DFT results

PBE gives a sheet of GaS (+4.5% biaxial strain in its plane) an electron affinity of 4.62 eV. PBEsol predicts that Al4HfNbC5 (R3m) has a density of states within about 0.4 eV of the Fermi level of 0.201 states/eV per atom. r²SCAN predicts that SrCrOF4 (Fdd2) has a magnetic moment of 0.29 μB/atom. r²SCAN predicts that HfZrN2 (P-6m2) (-3% [0001] uniaxial strain, lateral dimensions fixed) has a mean distance to the nearest neighbour of 2.247 Å, a shortest distance from N to its first shell of neighbours of 2.236 Å and a longest distance from N to its first shell of neighbours of 2.269 Å. PBE predicts that Si3C2Ge (I-4m2) (-4.5% biaxial strain in the (001) plane) has a calculated band gap of 0.00 eV. PBE gives VCr2AlO6 (R3) (biaxial ε∥ = -1%, (0001) plane) (remark: not the ground state) a calculated band gap of 0.19 eV. r²SCAN+rVV10 predicts that Ni6As2P (P-6) (biaxial ε∥ = +0.75%, (0001) plane) has a volume of 11.8 Å³/atom. PBEsol predicts that tetragonal silver tetraiodomercurate (+2.4% biaxial strain in (001), no Poisson relaxation) (remark: without LO-TO splitting) has a highest zone-center phonon of 121 cm-1. Measurements on BiScO3 (C2) find a volume of 13.73 Å³/atom (diffraction). SevenNet-0 (machine-learned potential) gives bismuth scandate (BiScO3) (R3c) a volume of 14.1 Å³/atom. PET-OMAD-S (machine-learned potential) gives calcium disilicide (CaSi2) (P6/mmm) (fixed BaSi2 cell) an elastic constant C11 of 15.57 GPa, an elastic constant C12 of 93.42 GPa, an elastic constant C13 of -0.09 GPa, an elastic constant C33 of 27.10 GPa and an elastic constant C44 of 3.29 GPa. PBEsol predicts that a 2D form of In2Ga4Se3S3 (+6% uniaxial strain along the shortest lattice vector, other dimensions fixed) (remark: doubtful) has an electron affinity of 4.53 eV. rev-vdW-DF2 gives SnReTe4 (P-6m2) (at 4 GPa) a density of states within about 0.2 eV of the Fermi level of 0.757 states/eV per atom.